DFT (PBEsol) predicts that PtGeSi in I-4m2 has a mean atomic volume of 17 Å^3/atom. DFT (PBEsol) predicts that hexagonal Na<sub>3</sub>Sb has a mean atomic volume of 29 Å^3/atom. In experiments on it, the volume is 29.48 Å³/atom (diffraction). MACE-MPA-0 (machine-learned potential) predicts that zinc blende GaSb in No. 216 ([111] axis strained uniaxially by +1%) has a mean atomic volume of 30 Å^3/atom. r²SCAN+rVV10 gives CSi3O8 in P3m1 a mean atomic volume of 15 Å^3/atom. PET-MAD-S 1.6 (machine-learned potential) predicts that ordered TaGe<sub>0.5</sub>Sn<sub>0.5</sub> in No. 156 has a mean atomic volume of 22 Å^3/atom. r²SCAN+rVV10 predicts that HfSSe in No. 12 (P = 4.5 GPa) has a mean atomic volume of 22 Å^3/atom. Stillinger-Weber (force field) gives CdZn<sub>3</sub>SSe<sub>3</sub> in No. 160 ([1-100] axis strained uniaxially by -2%) a mean atomic volume of 23 Å^3/atom. DFT (PBEsol) predicts that SiPb in No. 119 has a mean atomic volume of 23 Å^3/atom. PBE+D3(BJ) gives SnPtS2Se2 in Pm a mean atomic volume of 21 Å^3/atom. PET-MAD-S 1.6+D3(BJ) (machine-learned potential) gives rutile HfO2 in P42/mnm (+2% biaxial strain in the (001) plane) a mean atomic volume of 13 Å^3/atom. Experiment gives unstrained HfO2 (P21/c) a volume of 11.53 Å³/atom (diffraction). optB88-vdW predicts that ordered W<sub>0.75</sub>Mo<sub>0.25</sub>Te<sub>2</sub> in No. 187 has a mean atomic volume of 27 Å^3/atom. DFT (PBE) gives InSbTe<sub>3</sub> in No. 71 a mean atomic volume of 32 Å^3/atom.